Simulation summary

* AgAl3 in P4/mmm, under -1% of biaxial strain in the (001) plane: MS2 density of states within about 0.4 eV of the Fermi energy 0.314 states/eV per atom
* ordered Sb2Se1.5Te1.5, substitutional P on the Te site (site 3 of 3) in a sheet, 1 of 6 replaced: PET-OMat-S (machine-learned potential) substitutional energy 0.91 eV
* rutile iridium(IV) oxide, (100) face, slab thickness = 11.2 Å: PBE work function φ 6.06 eV
* RuB2, (100) film, about 7 Å thick: LDA density of states within about 0.2 eV of the Fermi energy 0.296 states/eV per atom
* Sn3PbSe3S in P4/mmm: r²SCAN cell volume per atom 27.1 Å^3/atom
* MoCrC2 in P-3m1, neutral Mo vacancy defect, 36-atom host supercell, chemical potentials taken from the elemental phases: PBEsol defect formation enthalpy ΔH_f 5.43 eV
* Hf3CoPd2Ge3 in Amm2, (010) face, slab thickness = 11.8 Å: LDA density of states within about 0.2 eV of the Fermi energy 0.517 states/eV per atom
* Li6VBr2Cl6 in Fm-3m: rSCAN net magnetization 0.20 μB per atom
* CaCd2C3N6 in C2/m, (010) face, slab thickness = 16.0 Å: r²SCAN ionization potential 5.40 eV
* BaCO3 in Pnma, (001) surface, 17.7 Å film: HSE06@PBE theoretical smallest direct gap 4.943 eV
* ZrCoBi in F-43m, neutral Bi antisite on the Co site, 24-atom simulation cell: RPBE (remark: doubtful) net magnetic moment of the simulation cell (spin only) 0.000 μ_B
* alpha-cristobalite germanium(IV) oxide in P41212, (001) face, slab thickness = 7.2 Å: LDA theoretical smallest direct gap 2.173 eV; vs experimental value: bulk GeO2 (rutile, P42/mnm): band gap 4.68 eV (10 K, optical absorption)